First-principles data

Pd2AuTl in Pm-3m by SCAN (remark: doubtful: it includes the strain energy of another functional's geometry) -> ΔH_f -0.1 eV atom⁻¹
Fe2Cr3O12 in P21/c, at the lattice parameters of Fe2Se3O12 by PBEsol -> maximum site-projected spin moment 3.692 μ_B
Ca3PSb in Pmmn by HSE06 -> ΔH_f -1.2 eV atom⁻¹
BaCdPF in P4/nmm by PBEsol -> ΔH_f -1.9 eV atom⁻¹
rutile-type SiO2 by DD-PBE0 -> calculated bandgap energy 9.2 eV [measured: optical gap 8.75 eV (single crystal, 290 K, optical absorption threshold)]
CaF2 in Pnma by LDA -> m_e* 0.74 m₀
C10H18 in P21/c, at 1 GPa by HSE06+D3 -> volume 7 Å³ per atom [measured: C10H18 (P21/c) at ambient pressure: volume 8.67 Å³/atom (150 K, diffraction)]
Na2ZnSiTe4 in I-4 by r2SCAN -> direction-averaged hole mass m_h (harmonic mean) 0.455 m₀
Ta5C3P2 in R-3m by HSE12s -> electronic density of states near the Fermi level (within about 0.2 eV) 0.211 states/eV per atom
MgZrTe2 in P63/mmc by r2SCAN -> Θ_D (elastic) 280.7 K
KGdTe4 in P4/nbm by r2SCAN -> volume 35 Å³ per atom [measured: volume 33.85 Å³/atom (diffraction)]
Ba3Au2Zn2P4 in P-3m1 by MACE-MPA-0 (machine-learned potential) (remark: without LO-TO splitting) -> highest phonon wavenumber at q = 0 (without LO–TO splitting) 269 cm-1
ThSi2-type USi2 by PBEsol -> calculated bandgap energy 0.0 eV
Nd2S2Te in I4/mmm by PBEsol -> net magnetic moment μ 1.2 μB/atom
Zr4Mo3 in I4/mmm by PET-OMat-S (machine-learned potential) -> volume 19 Å³ per atom
HfTi5C4 in P3m1 by r2SCAN+SOC -> volume 13 Å³ per atom
As2O5 in P63/mmc by HSE06+D3 -> m_e* 0.63 m₀
Ta2Sn2S7Se in P3m1 by r2SCAN+rVV10 -> electronic density of states near the Fermi level (within about 0.4 eV) 0.303 states/eV per atom
Cs2LiMnI6 in P-3m1 by HSEsol -> net magnetic moment μ 0.4 μB/atom
TaCu in P4/nmm by PBEsol (remark: without LO-TO splitting) -> highest phonon wavenumber at q = 0 (without LO–TO splitting) 232 cm-1
ordered CaNbSn0.5Ge0.5 in Cmcm, +1% [010] uniaxial strain by r2SCAN+SOC -> electronic density of states near the Fermi level (within about 0.4 eV) 0.606 states/eV per atom
C5H13O3P in P21/c by rMS-RPBEl -> calculated bandgap energy 5.7 eV
Cu6ZnO8 in Fm-3m, -1.5% [111] uniaxial strain by PBEsol -> electronic density of states near the Fermi level (within about 0.4 eV) 0.472 states/eV per atom, strain energy 0.774 meV/atom, longitudinal stress in uniaxial tension (+) or compression (−) -1.292 GPa
Mn5Co6Ga in Cmmm by HSE06 (remark: doubtful: the cell isn't fully relaxed) -> volume 13 Å³ per atom
Mg2Pb3S3Se2 in Imm2, at 6 GPa by HSE06 -> cell parameter a 3.910 Å, unit-cell parameter b 5.677 Å, length of lattice vector c 20.04 Å, mass density 6.903 g/cc, ⟨d_NN⟩ 2.695 Å, min. Se–1NN distance 2.775 Å
YNi in P63/mmc by r2SCAN -> mass density 5.937 g/cc, ⟨d_NN⟩ 2.660 Å, cell parameter a 4.359 Å, length of lattice vector c 5.017 Å, avg. NN distance at the Ni site (2 neighbors) 2.509 Å
LiAuBi2Se4 in P2/m by PBEsol -> volume 24 Å³ per atom
La2VAlO6 in P4/mmm by PBEsol (remark: without LO-TO splitting) -> highest phonon wavenumber at q = 0 (without LO–TO splitting) 747 cm-1
MoP in P-6m2, +3.6% shear strain between [11-20] and [0001] by r2SCAN -> electronic density of states near the Fermi level (within about 0.2 eV) 0.375 states/eV per atom, mean Fermi velocity ⟨v_F⟩ 6.334 10⁵ m/s, strain energy 10.29 meV/atom, shear stress 6.315 GPa
TiNi5Cu2 in I4/mmm, -0.8% (001) biaxial strain by PBEsol (remark: doubtful: the average over energy may be far from the value at the Fermi level itself, and can even change the other way) -> electronic density of states near the Fermi level (within about 0.2 eV) 0.716 states/eV per atom
CsRbMgFeH6 in P3m1 by rSCAN (remark: doubtful) -> m_e* 1.92 m₀
C6H11F6N2P in P21/c by PET-OMat-S+D3(BJ) (machine-learned potential) -> volume 10 Å³ per atom [measured: volume 9.88 Å³/atom (173 K, diffraction)]